Computed values

NbW (space group No. 38), (110) face, film 8.3 angstroms in thickness
functional: r²SCAN
average nearest-neighbor distance ⟨d$_{NN}$⟩: 2.637 Å
film thickness measured between the outermost atomic centers: 7.132 Å
minimum distance between any two atoms: 2.475 Å

CdTe (space group No. 62), (100) face, film 14.1 angstroms in thickness
functional: sX-LDA
calculated direct band gap: 1.185 eV
lab value: bulk CdTe (F-43m): band gap = 1.56 eV (0 K)

CaTiIr$_2$Ge (space group No. 119)
functional: GGA-PBEsol
ΔE$_f$: -0.65 eV per atom

BaZnO$_2$ (space group No. 63), neutral O vacancy (VO) (site 2 of 2), 32-atom simulation cell, with respect to the elemental phases
functional: HSE
remark: doubtful: it includes the strain energy of another functional's geometry
ΔE$_f$: 4.60 eV

Ag$_2$TcBr$_6$, sheet
functional: r2SCAN+D3(BJ)
WF: 5.99 eV

1T-TaTe$_2$ (space group No. 164)
functional: r2SCAN+D3(BJ)
calculated band-gap energy: 0.00 eV
lab value: TaTe2 (C2/m): band gap = 0 eV (metallic, no gap)

FeSeS (space group No. 14), (010) face, film 8.3 angstroms in thickness
functional: HISS
remark: doubtful: the k-points may have missed a band edge, or a crossing of bands
calculated band-gap energy: 2.16 eV

Cr$_6$AlP (space group No. 200), neutral P vacancy (VP), 32-atom simulation cell, with respect to the elemental phases
functional: GGA-PBEsol
ΔE$_f$: 4.71 eV